| crystal | space group | system | observed | theory | result |
|---|---|---|---|---|---|
| LaB2C | R-3m | (0001) surface | - | r2SCAN | E_surf 1.47 J m⁻² |
| Ba1 Cu1 S2 Se1 Tb1 | Cmcm | - | - | r2SCAN | volume per atom 24.6 Å³ per atom |
| V5Re4S | Cmcm | - | - | r2SCAN | magnetization M 0.00 Bohr magnetons per atom |
| As1 P1 | Pnnm | - | - | HSE06 with spin-orbit coupling | ΔE_g (smallest vertical gap minus band gap, HSE06 with SOC) 0.07 eV; decrease in the HSE06 bandgap on including SOC 0.00 eV |
| Ba2 In2 Se5 | Pbca | - | - | HSE06 | computed energy gap 2.36 eV |
| Bi1 Cu15 Ge7 Mg1 S32 Zn8 | P1 | NM calculation | - | r²SCANh | formation enthalpy -0.61 eV per atom |
| Ni3 O10 Sr4 | Pbca | - | - | r2SCAN | shear modulus μ 56 GPa; E-modulus 144 GPa |
| Ca1 N2 Si1 | I-42d | - | Ca1 N2 Si1 (Pbca): optical gap = 4.5 eV (at an unstated temperature, by diffuse reflectance) | HSE06 | computed energy gap 5.40 eV |
| Ge1 O3 Tl2 | P6_3/m | - | - | r2SCAN | mass density 6.78 g/cm3; decomposition energy (negative if stable) 58 meV per atom; cohesive energy 4.04 eV per atom |
| Ba2 O4 Th1 | Pbam | - | - | r2SCAN | shear modulus μ 39 GPa; E-modulus 102 GPa |
| RbNbB2O6 | Cmc21 | - | RbNbB2O6 (Pc): volume = 13.71 Å³/atom (diffraction) | r2SCAN | volume per atom 15.3 Å³ per atom |
| Ga3 Mn1 Nb11 O36 W1 | P1 | - | - | r2SCAN | formation enthalpy -2.64 eV per atom |
| γ-MoC | P-6m2 | (11-20) surface | MoC (phase not stated): work function = 3.8 eV | r2SCAN | E_vac − E_F 4.22 eV |
| Ba2 O6 Sr1 W1 | C2/m | - | - | r2SCAN | volume per atom 15.8 Å³ per atom |
| Bi2 Ge2 S5 | P-3m1 | - | - | r²SCAN+D4 | computed energy gap 0.81 eV |
| Cd1 Te2 Zn1 | P-4m2 | - | - | DD-r²SCANH with spin-orbit coupling | offset of the lowest direct gap above the band gap computed with DD-r²SCANH 0.00 eV |